Simulation summary

## AlGaIn2S4 in P1, No. 1
PET-OMAD-S (machine-learned potential) results
bulk modulus B0: 32 GPa

## Ag2Co3Ni3 in P3m1, No. 156
PET-OMat-S (machine-learned potential) results
bulk modulus B0: 156 GPa

## Al5Cd in P-1, No. 2
MACE-MPA-0 (machine-learned potential) results
remark: doubtful
bulk modulus B0: 69 GPa

## Cs4SiSnZn2 in Amm2, No. 38
DFT (PBEsol) results
bulk modulus B0: 14 GPa

## Y2Zn2NiPtGe4 in C222
DFT (PBEsol) results
bulk modulus B0: 117 GPa

## GeO4V in I-4, No. 82
DFT (PBEsol) results
bulk modulus B0: 17 GPa

## Cl2CsI2KPd in P2/m, No. 10
DFT (PBEsol) results
bulk modulus B0: 11 GPa

## Sr2SnGaSi in Pm
DFT (PBEsol) results
bulk modulus B0: 43 GPa

## AuBr4Cs5 in I4/mmm, No. 139
DFT (PBEsol) results
bulk modulus B0: 12 GPa

## C4CrTi4 in I4/m, No. 87
DFT (PBEsol) results
bulk modulus B0: 211 GPa

## BLaRh2Ru in P4/mmm, No. 123
DFT (PBEsol) results
bulk modulus B0: 190 GPa

## B4N3P in Pm, No. 6
PET-MAD-S 1.6+D3(BJ) (machine-learned potential) results
bulk modulus B0: 273 GPa

## AlPtV6 in Pm-3, No. 200
PET-MAD-S 1.6 (machine-learned potential) results
bulk modulus B0: 177 GPa

## CInNbV in P-3m1, No. 164
DFT (PBEsol) results
bulk modulus B0: 160 GPa

## B2MgS2Se2 in Cm, No. 8
DFT (PBEsol) results
bulk modulus B0: 37 GPa

## NW in Pm-3m, No. 221
PET-OMAD-S (machine-learned potential) results
bulk modulus B0: 353 GPa
lab value: NW (P-6m2): bulk modulus = 383 GPa

## Pb5Pt6Sn in R32, No. 155
MACE-MPA-0 (machine-learned potential) results
bulk modulus B0: 88 GPa

## Co3Ga3Mn3Nb2Ta in Imm2, No. 44
r2SCAN meta-GGA results
bulk modulus B0: 226 GPa

## PdV in P4/mmm, No. 123
PET-OMat-S (machine-learned potential) results
bulk modulus B0: 183 GPa

## AlCo10Ti in Imm2, No. 44
DFT (PBEsol) results
bulk modulus B0: 219 GPa

## LuYO4 in Cm
DFT (PBEsol) results
bulk modulus B0: 164 GPa

## AuBa2Cu in R3m, No. 160
DFT (PBEsol) results
bulk modulus B0: 20 GPa

## CdMg2O6Zn3 in P1, No. 1
MACE-MPA-0+D3(BJ) (machine-learned potential) results
bulk modulus B0: 121 GPa

## RuTiV2 in F-43m, No. 216
DFT (PBEsol) results
bulk modulus B0: 214 GPa